As measured, TiO (C2/m) has a volume of 10.80 Å³/atom (diffraction). According to r²SCAN, alpha-TiO (space group C2/m) has a V/N of 10.8 Å^3/atom.